{"compound": "K2GeCl6", "space_group": "I4/m", "system": "shear strain of +3% between the [100] and [001] directions", "method": "HISS+SOC", "calculated smallest direct gap [eV]": 3.939}
{"compound": "Mg3Zn2O5", "space_group": "Immm", "system": "at 6 GPa", "method": "DFT-PBEsol", "calculated smallest direct gap [eV]": 3.172}
{"compound": "VAgMgO4", "space_group": "I-4", "method": "DFT-HSE06", "calculated smallest direct gap [eV]": 4.047, "hole conductivity effective mass (directional harmonic mean) [m0]": 2.076}
{"compound": "GaSiO3", "space_group": "P-31m", "system": "shear strain of +2.25% between the [0001] and [11-20] directions", "method": "DFT-HSE06", "calculated smallest direct gap [eV]": 5.431}
{"compound": "Zn2CdBe3Se6", "space_group": "P3m1", "method": "GW (G₀W₀@HSE06)", "calculated smallest direct gap [eV]": 2.811}
{"compound": "zinc-blende ZnSe", "space_group": "F-43m", "system": "+1.5% uniaxial strain along [001]", "expt.": "ZnSe (F-43m): band gap = 2.7 eV (p-type)", "method": "GW (G₀W₀@HSE06)", "calculated smallest direct gap [eV]": 2.873}
{"compound": "BaCsN3O6", "space_group": "R3", "system": "using the CsCaN3O6 cell parameters", "method": "DFT-HSE06", "calculated smallest direct gap [eV]": 4.237}
{"compound": "zinc-blende BAs", "system": "+1.6% strain along the [110] axis, no transverse cell relaxation", "expt.": "unstrained BAs (F-43m): smallest direct gap = 4.12 eV (298 K, ellipsometry)", "method": "DFT-HSE06", "calculated smallest direct gap [eV]": 3.965, "strain energy per atom [meV/atom]": 3.582, "uniaxial normal stress (compression negative) [GPa]": 5.297}
{"compound": "Al2In3P4As", "space_group": "R3m", "system": "using the Ga3Al2P4As cell parameters", "method": "sX-LDA", "calculated smallest direct gap [eV]": 2.092}
{"compound": "zinc-blende AlAs", "space_group": "F-43m", "expt.": "smallest direct gap = 2.95 eV (zincblende, 300 K)", "method": "DSH", "calculated smallest direct gap [eV]": 3.000}
{"compound": "Mg5CdO6", "space_group": "P4/mmm", "method": "DD-r2SCANH", "calculated smallest direct gap [eV]": 5.953}
{"compound": "Pb3HgSe3Te", "space_group": "R3m", "method": "DFT-HSE06", "calculated smallest direct gap [eV]": 1.360}
{"compound": "HfSc2MgO6", "space_group": "R3", "method": "DD-RSH-CAM", "calculated smallest direct gap [eV]": 8.113}
{"compound": "BeCdSSe", "space_group": "Pmn21", "system": "(001) plane strained biaxially by +1.6%", "method": "DFT-r2SCAN", "calculated smallest direct gap [eV]": 2.445}
{"compound": "Mg2SrSb2", "space_group": "P-3m1", "method": "B3LYP", "calculated smallest direct gap [eV]": 2.619}
{"compound": "InAl4Sb5", "space_group": "I-4", "method": "HSEsol", "calculated smallest direct gap [eV]": 1.764}
{"compound": "Mg2HgBeTe4", "space_group": "R3m", "method": "sX-LDA", "calculated smallest direct gap [eV]": 1.383}
{"compound": "2H-WSe2", "space_group": "P63/mmc", "system": "+0.5% uniaxial strain along [11-20]", "expt.": "unstrained WSe2 (P63/mmc): smallest direct gap = 1.62 eV (300 K, piezoreflectance)", "method": "HSE06+D3(BJ)", "calculated smallest direct gap [eV]": 1.911}
{"compound": "Al4Se4BrClI2", "space_group": "P1", "method": "GW (G₀W₀@r2SCAN)", "calculated smallest direct gap [eV]": 3.960}
{"compound": "chalcopyrite AlAgS2", "expt.": "band gap = 3.13 eV (single crystal, room-temperature gap)", "method": "SOGGA", "calculated smallest direct gap [eV]": 1.833}
{"compound": "Ta2PbO6", "space_group": "P4/mmm", "system": "uniaxially strained by +2.25% along [001]", "method": "r2SCAN0", "calculated smallest direct gap [eV]": 4.726}
{"compound": "AgCuB2S2Se2", "space_group": "C2", "system": "(010) plane strained biaxially by +1.6%", "method": "DFT-HSE06", "calculated smallest direct gap [eV]": 2.768}
{"compound": "zircon-type VScO4", "system": "at 6 GPa", "expt.": "VScO4 (I41/amd) at ambient pressure: optical gap = 3.49 eV (77 K, lowest band of the luminescence excitation spectrum)", "method": "DFT-PBEsol", "calculated smallest direct gap [eV]": 2.616}
{"compound": "cubic Hf3N4", "space_group": "I-43d", "system": "-1.5% uniaxial strain along [110]", "expt.": "unstrained Hf3N4 (I-43d): band gap = 1.8 eV (at an unstated temperature, by x-ray absorption and emission)", "method": "DFT-HSE06", "calculated smallest direct gap [eV]": 1.906}
{"compound": "SnGeSeTe", "space_group": "R3m", "system": "-1.5% biaxial strain in the (0001) plane", "method": "DFT-HSE06", "calculated smallest direct gap [eV]": 0.709}
{"compound": "CaAgAsO4", "space_group": "I-4", "method": "DFT-HSE06", "calculated smallest direct gap [eV]": 3.884, "hole conductivity effective mass (directional harmonic mean) [m0]": 4.577}
{"compound": "AuLaO2", "space_group": "R-3m", "method": "mBJ", "calculated smallest direct gap [eV]": 3.598}
{"compound": "NaLaAuAs", "space_group": "F-43m", "method": "HSEsol", "calculated smallest direct gap [eV]": 0.861}
{"compound": "SO2", "space_group": "P212121", "system": "shear strain of +1.5% between the [001] and [010] directions", "method": "HSE06+D3", "calculated smallest direct gap [eV]": 4.777, "strain energy per atom [meV/atom]": 0.030, "shear component of the stress tensor [GPa]": 0.098}
{"compound": "zinc-blende BeS", "system": "(110) plane strained biaxially by -1%", "method": "sX-LDA", "calculated smallest direct gap [eV]": 6.385, "strain energy per atom [meV/atom]": 2.268, "half-trace of the in-plane stress tensor (compression negative) [GPa]": -2.499}
{"compound": "PtCa2O4", "space_group": "Pbam", "method": "optB86b-vdW", "calculated smallest direct gap [eV]": 1.306}
{"compound": "Na2RbH3", "space_group": "Immm", "system": "+1.5% strain along the [001] axis, no transverse cell relaxation", "method": "DFT-r2SCAN", "calculated smallest direct gap [eV]": 3.615}